First-principles data

Calculations on NbCoSi (space group P4/nmm) with DFT-PBEsol yield a bulk elastic modulus of 229 GPa.
With MACE-MPA-0 (machine-learned potential), we obtain for HfRh2Ni (space group P4/mmm) a volume per atom of 14.7 A^3/atom.
Calculations on Rb2CdF4 (space group I4/mmm) with DFT (r2SCAN) yield an orientationally averaged effective hole mass (harmonic average) of 1.006 mₑ.
Calculations on Sr4Au4As3P (space group Imm2) with HISS (remark: doubtful: it includes the strain energy of another functional's geometry) yield an enthalpy of mixing ΔH_mix from the Cmc21 end members SrAuP and SrAuAs of 1.201 meV/atom.
With WC, we obtain for BaMgZn2Al2 (space group P-3m1) a mean density of states in a window of roughly ±0.2 eV centred on E_F of 0.429 states/eV per atom.
With hybrid DFT (HSE06), we obtain for CoAsTe (space group Pmn21) (remark: doubtful: it includes the strain energy of another functional's geometry) a formation enthalpy of -0.27 eV/atom.
Calculations on YAl2GaN4 (space group Pm) with MVS yield an orientationally averaged effective hole mass (harmonic average) of 2.253 mₑ.
Experimentally, ZnSiO3 (C2/c) has a volume of 11.05 Å³/atom (diffraction). Calculations on ZnSiO3 (space group Pm-3m) with rigid-ion Morse (force field) yield a volume per atom of 9.1 A^3/atom.